CaBiVO5 (Pbca): calculated and measured properties

Volume. Calculations give 14.84 Å³/atom with r2SCAN and 14.85 Å³/atom with r2SCAN+U. Measurements give 14.78 Å³/atom (diffraction).